## KUCuS3 (space group Cmcm, orthorhombic)
BEEF-vdW results
electronic DOS in a window of about ±0.4 eV centered on the Fermi energy: 0.644 states/eV per atom
spin polarisation of the electronic states near the Fermi level: 99.57 %
largest local spin magnetic moment μ_spin: 2.054 μB

## CoSn (space group Pm-3m)
LDA+SOC results
electronic DOS in a window of about ±0.2 eV centered on the Fermi energy: 1.067 states/eV per atom
⟨vF⟩: 2.400 10⁵ m/s
largest local spin magnetic moment μ_spin: 0.541 μB

## elpasolite Cs2NaYBr6 (space group Fm-3m), -0.8% biaxial strain in the (001) plane
PET-OMat-S (machine-learned potential) results
V/N: 38 Å³/atom
lab value: unstrained Cs2NaYBr6 (Fm-3m): volume 36.12 Å³/atom (diffraction)

## SbAl4PAs4 (space group Imm2, orthorhombic)
DFT (PBEsol) results
V/N: 24 Å³/atom

## thiourea (space group P2_1/c, monoclinic), pressure: 4 GPa
r2SCAN+D3(BJ) results
effective mass of electrons: 1.27 m₀

## SrCaZr2O6 (space group I-42m, tetragonal)
DFT (r2SCAN) results
ρ: 4.973 g/cm3
⟨dNN⟩: 2.179 Å
a: 5.710 Å
lattice parameter c: 8.320 Å
average distance from the Zr site to its 6 nearest neighbors: 2.089 Å

## Sr2Ag2SeTeF2 (space group Cmm2)
SevenNet-0 (machine-learned potential) results
V/N: 22 Å³/atom

## Mg3CoO6 (space group R-3, rhombohedral), at the lattice parameters of Mg3IrO6
hybrid DFT (HSE06) results
largest local spin magnetic moment μ_spin: 2.288 μB

## Ta3Au2 (space group I4/mmm, tetragonal)
DFT (r2SCAN) results
calculated band gap: 0.0 eV

## In3Ga3AsN5 (space group Pm, monoclinic)
r2SCAN+D3(BJ) results
direction-averaged hole mass mh (harmonic mean): 0.231 m₀

## CaSiP2O8 (space group C2/c), -2.4% uniaxial strain along [001]
DFT (r2SCAN) results
a: 15.42 Å
unit-cell edge length b: 4.996 Å
lattice parameter c: 7.511 Å
ρ: 3.292 g/cm3
⟨dNN⟩: 1.613 Å
shortest P–neighbor distance in the first coordination shell: 1.501 Å

## MgCd3S2Se2 (space group R3m, rhombohedral)
hybrid DFT (HSE06) results
calculated min. direct gap: 1.302 eV

## ZrSi3C4 (space group Amm2, orthorhombic), at the lattice parameters of TiSi3C4
GFN1-xTB (tight binding) results
θD^el: 582.5 K

## MnSn2O2Cl2 (space group C2/m, monoclinic), 120-degree spiral spin configuration
hybrid DFT (HSE06) results
calculated band gap: 3.3 eV

## C8H6I2N2 (space group Pca21)
PET-MAD-S 1.6+D3(BJ) (machine-learned potential) results
heat of formation: 0.0 eV atom⁻¹

## GaAlBSb3 (space group Cm)
DFT (r2SCAN) results
GH: 43.38 GPa
Young's modulus (Voigt–Reuss–Hill average): 106.5 GPa
VRH Poisson's ratio: 0.228
estimated Vickers hardness (empirical correlation): 6.551 GPa
longitudinal sound speed in the polycrystalline material: 4.863 km/s

## Sc3GaAl4N8 (space group Cm, monoclinic), -1% isotropic strain within the (010) plane
hybrid DFT (HSE06) results
a: 20.83 Å
unit-cell edge length b: 3.292 Å
lattice parameter c: 5.696 Å
ρ: 3.752 g/cm3
⟨dNN⟩: 1.922 Å
shortest Ga–neighbor distance in the first coordination shell: 1.903 Å

## LaY3Ag2 (space group P4/mmm, tetragonal), +2.4% uniaxial deformation along [110]
BEEF-vdW results
V/N: 28 Å³/atom

## Ta4VWMn2 (space group P4/mmm, tetragonal), +2% isotropic strain within the (001) plane
DFT (PBEsol) results
electronic DOS in a window of about ±0.2 eV centered on the Fermi energy: 0.725 states/eV per atom
strain energy Es: 15.36 meV per atom
⟨σ∥⟩ (tension positive): 8.107 GPa

## GaB3N2P2, two-dimensional (2D) nanosheet, uniaxial strain εyy = +1%, y in-plane and ⊥ shortest lattice vector
hybrid DFT (HSE06) results
remark: doubtful
electron affinity (EA): 3.2 eV

## ZrTiFe2Ir2Al2 (space group P-4m2)
PET-OMat-S (machine-learned potential) results
frequency of the lowest Γ-point optical mode (negative values denote imaginary frequencies): 116.1 cm⁻¹

## W3Co3Pt2 (space group Pmm2)
MACE-MPA-0 (machine-learned potential) results
remark: without LO-TO splitting
ω_max(Γ): 217 cm⁻¹

## BaGaGeF (space group P4/nmm, tetragonal)
PET-MAD-S 1.6 (machine-learned potential) results
GH: 18.76 GPa
Young's modulus (Voigt–Reuss–Hill average): 49.35 GPa
C11: 83.51 GPa
C12: 32.93 GPa
C13: 31.69 GPa
C33: 52.00 GPa

## Hf2ZrNi4Sb4 (space group I-42m, tetragonal)
PBEsol+DMFT results
largest local d moment surviving at long times in the paramagnet: 0.041 μB
max. d-shell μ_inst: 0.979 μB

## Sr2LaSnO (space group P4/mmm, tetragonal)
DFT (r2SCAN) results
V/N: 27 Å³/atom

## AlAgF6 (space group R-3, rhombohedral), -3% uniaxial deformation along [0001], cell otherwise fixed
DFT (PBEsol) results
remark: doubtful: the average over energy may be far from the value at the Fermi level itself, and can even change the other way
electronic DOS in a window of about ±0.2 eV centered on the Fermi energy: 1.331 states/eV per atom

## Sr4OSe3 (space group P4/mmm, tetragonal)
SevenNet-0 (machine-learned potential) results
remark: without LO-TO splitting
ω_max(Γ): 300 cm⁻¹

## LuAsSb (space group P4/nmm, tetragonal)
DFT-LDA results
remark: doubtful: it includes the strain energy of another functional's geometry
heat of formation: -0.7 eV atom⁻¹

## orthorhombic URe2, +3% isotropic strain within the (001) plane
hybrid DFT (HSE06) results
electronic DOS in a window of about ±0.4 eV centered on the Fermi energy: 0.911 states/eV per atom

## C4H6Se2 (space group Fdd2)
PBEsol+D3(BJ) results
remark: doubtful
direction-averaged hole mass mh (harmonic mean): 2.027 m₀

## SrBi2O6 (space group P-31m, trigonal)
hybrid DFT (HSE06) results
V/N: 16 Å³/atom
lab value: volume 15.77 Å³/atom (diffraction)

## strontium oxide (space group P6_3/mmc, hexagonal), -1% isotropic strain within the (11-20) plane
DFT-LDA results
remark: doubtful
effective mass of electrons: 0.69 m₀
lab value: unstrained SrO (Fm-3m): electron mass 0.77 m_e (polaron, Hall mobility)